Calculated properties

Formula; Symmetry; System; experimental value; Method; Remark; Result
MgZnO2; R-3m; -; -; r2SCAN meta-GGA; -; energy per atom referenced to the C2/m atomic arrangement 2.992 meV atom⁻¹
TiSnSe4; Imma; -; -; PBE+rVV10L; -; E_f -0.68 eV atom⁻¹
GdScO3; Pnma; +3% biaxial strain parallel to (001); -; HSEsol; -; net spin moment 1.40 μB/atom
Mg2HgZnO4; P4mm; -; -; vdW-DF-cx; doubtful: it relaxed to a cell whose proportions differ from the given one's by over 8%; volume 11.3 Å³ per atom
1:2 ordered perovskite Ba3CaTa2O9; -; -; a = 5.903, c = 7.274 Å (powder, time-of-flight neutron diffraction); DFT (PBEsol); -; "ρ 7.262 g/cm³; average nearest-neighbor distance ⟨d_NN⟩ 2.181 Å; lattice constant a 5.894 Å; cell length c 7.280 Å; mean distance d_avg of the 6 nearest atoms from the Ca site 2.256 Å"
HfMoO5; Pm; +3% biaxial strain parallel to (001); -; DFT (PBE); -; computed E_g 0.72 eV
CdZn3O4; P-43m; -; -; mBJ; -; reciprocal of the direction-averaged inverse hole effective mass 0.898 m₀
Sr2ZrRuO6; P4/mmm; external pressure of 8 GPa; -; r2SCAN+rVV10; doubtful; "electronic DOS in a window of about ±0.2 eV centered on the Fermi energy 0.194 states/eV per atom; maximum local spin moment 1.458 μB"
CsGeI2Br; C2; -; -; DFT-LDA; doubtful: it includes the strain energy of another functional's geometry; energy per atom referenced to the Pmmm atomic arrangement 9.115 meV atom⁻¹
ScAg2Al; Fm-3m; -; -; PET-MAD-S 1.6 (machine-learned potential); -; E_f -0.33 eV atom⁻¹
Ge3SnI8; P3m1; -; -; r2SCAN meta-GGA; -; electron effective mass m* 0.33 m₀
hexagonal CdSe; -; -1.6% biaxial strain parallel to (0001); -; DFT (PBEsol); without LO-TO splitting; highest optical phonon frequency at Γ 188 cm-1
MgLaTl; P-62m; +0.8% [11-20] uniaxial strain; unstrained MgLaTl (P-62m): volume 28.07 Å³/atom (diffraction); DFT (PBEsol); -; volume 27.7 Å³ per atom
B6P; R-3m; at 3 GPa; -; DFT (PBE); -; volume strain ε_V -1.460 %
spinel Co3O4; -; -; density 6.07 g/cm³ (cubic, 298 K), a = 8.07 Å (powder XRD); DFT (PBE); doubtful; "ρ 6.156 g/cm³; average nearest-neighbor distance ⟨d_NN⟩ 1.896 Å; lattice constant a 8.040 Å; avg. 1NN shell distance (Co site) 1.919 Å"
NaBiO3; R3c; -; NaBiO3 (R-3): volume 14.30 Å³/atom (diffraction); DFT (PBE); -; volume 13.9 Å³ per atom